First-principles data

compound & space group & theory & volume [Å³ per atom] & experiment \\
\hline
YAlO$_{3}$ & No. 167 & PW91 & 10.4 & YAlO3 (P63/mmc): volume = 12.34 Å³/atom (diffraction) \\